Calculated properties

wurtzite InAs / GFN1-xTB (tight binding) / polycrystalline shear modulus in the Voigt-Reuss-Hill approximation 14.48 GPa / modulus of elasticity (Hill average) 39.83 GPa / C11 73.48 GPa / C12 44.74 GPa / C13 38.18 GPa / C33 90.98 GPa [experiment: InAs (F-43m): shear modulus 28 GPa, Young's modulus 76 GPa (polycrystal)]
Li$_{13}$Ge$_{5}$ (P$\bar{3}$m1, no. 164) / PET-OMAD-S (machine-learned potential) / polycrystalline shear modulus in the Voigt-Reuss-Hill approximation 25.80 GPa / modulus of elasticity (Hill average) 61.81 GPa / C11 81.90 GPa / C12 15.36 GPa / C13 1.09 GPa / C33 108.3 GPa
Sn$_{2}$Fe$_{3}$Cr$_{3}$ (P$\bar{6}$m2, no. 187) / PET-OMat-S (machine-learned potential) / polycrystalline shear modulus in the Voigt-Reuss-Hill approximation 59.15 GPa / modulus of elasticity (Hill average) 152.3 GPa / C11 183.4 GPa / C12 94.45 GPa / C13 66.90 GPa / C33 254.4 GPa
In$_{4}$BAlAs$_{5}$P (Cm, no. 8) / PET-OMat-S (machine-learned potential) / polycrystalline shear modulus in the Voigt-Reuss-Hill approximation 30.71 GPa / modulus of elasticity (Hill average) 78.39 GPa / Poisson's ratio ν$_{H}$ in the Hill approximation 0.276 / calculated Vickers hardness (empirical relation) 4.638 GPa / v$_{L}$ (polycrystal) 4.461 km/s / v$_{t}$ (polycrystal) 2.481 km/s
3C-GaP / DFT (r2SCAN) / polycrystalline shear modulus in the Voigt-Reuss-Hill approximation 56.01 GPa / modulus of elasticity (Hill average) 139.3 GPa / C11 143.0 GPa / C12 64.07 GPa / C44 70.84 GPa [experiment: shear modulus 56.5 GPa, Young's modulus 140 GPa, C11 140.5 GPa (cubic), C12 62.5 GPa (cubic, single crystal), C44 70.28 GPa (single crystal, 300 K)]
WMo (Cmmm) / EAM (force field) / polycrystalline shear modulus in the Voigt-Reuss-Hill approximation 140.0 GPa / modulus of elasticity (Hill average) 362.2 GPa / E − E(CsCl-type) -11.30 meV/atom
AlSb (F$\bar{4}$3m, no. 216) / DFT-PBE / polycrystalline shear modulus in the Voigt-Reuss-Hill approximation 29.12 GPa / modulus of elasticity (Hill average) 72.99 GPa / C11 76.62 GPa / C12 35.68 GPa / C44 36.87 GPa [experiment: shear modulus 33 GPa (polycrystal, 298 K), Young's modulus 79.4 GPa (zincblende, isotropic polycrystal average), C11 89.39 GPa (sphalerite, 300 K, ultrasonic wave propagation), C12 44.27 GPa (single crystal, 300 K), C44 40.8 GPa]
AlFeCo$_{2}$ (Cmcm, no. 63) / PET-OMat-S (machine-learned potential) / polycrystalline shear modulus in the Voigt-Reuss-Hill approximation 99.13 GPa / modulus of elasticity (Hill average) 251.8 GPa / maximum phonon frequency at Γ (simulation cell) 377.3 cm-1 / energy relative to the Cmmm ordering with 50% unlike pairs -12.30 meV/atom
CaMg2Bi2 (P-3m1) / DFT-PBE / polycrystalline shear modulus in the Voigt-Reuss-Hill approximation 22.40 GPa / modulus of elasticity (Hill average) 55.47 GPa / C11 67.90 GPa / C12 23.96 GPa / C13 18.98 GPa
GaIn$_{3}$N$_{4}$ (Pm$\bar{3}$m, no. 221) / DFT (r2SCAN) / polycrystalline shear modulus in the Voigt-Reuss-Hill approximation 112.2 GPa / modulus of elasticity (Hill average) 282.4 GPa / C11 299.2 GPa / C12 142.2 GPa / C44 142.7 GPa / Poisson's ratio ν$_{H}$ in the Hill approximation 0.258
wurtzite AlAs / WC / polycrystalline shear modulus in the Voigt-Reuss-Hill approximation 37.97 GPa / modulus of elasticity (Hill average) 97.00 GPa / C11 128.6 GPa / C12 50.88 GPa / C13 36.82 GPa [experiment: AlAs (F-43m): shear modulus 42.4 GPa, Young's modulus 116 GPa]
BiSc$_{3}$O$_{6}$ (R3, no. 146) / MACE-MPA-0 (machine-learned potential) / polycrystalline shear modulus in the Voigt-Reuss-Hill approximation 64.00 GPa / modulus of elasticity (Hill average) 167.5 GPa / C11 248.6 GPa / C12 124.3 GPa / C13 92.12 GPa / C33 208.1 GPa
CdZn3Se4 (P-43m) / DFT-PBEsol / polycrystalline shear modulus in the Voigt-Reuss-Hill approximation 23.75 GPa / modulus of elasticity (Hill average) 63.05 GPa / C11 80.39 GPa / C12 51.15 GPa / C44 32.88 GPa
CrSi2 (P6422) / MACE-MPA-0 (machine-learned potential) / polycrystalline shear modulus in the Voigt-Reuss-Hill approximation 138.7 GPa / modulus of elasticity (Hill average) 339.7 GPa / relative energy vs. the P6222 polymorph 0.00 meV/atom / Poisson's ratio ν$_{H}$ in the Hill approximation 0.225 / v$_{L}$ (polycrystal) 8.809 km/s / v$_{t}$ (polycrystal) 5.249 km/s [experiment: shear modulus 153.3 GPa (single crystal), Young's modulus 354.6 GPa (single crystal), Poisson's ratio 0.16 (single crystal)]
ZnCdGeO$_{4}$ (Imma, no. 74) / MACE-MPA-0 (machine-learned potential) / polycrystalline shear modulus in the Voigt-Reuss-Hill approximation 54.66 GPa / modulus of elasticity (Hill average) 144.3 GPa
W2TaN3 (P-6m2) / SevenNet-0 (machine-learned potential) / polycrystalline shear modulus in the Voigt-Reuss-Hill approximation 93.91 GPa / modulus of elasticity (Hill average) 259.7 GPa / C11 511.1 GPa / C12 329.3 GPa / C13 203.4 GPa / C33 848.2 GPa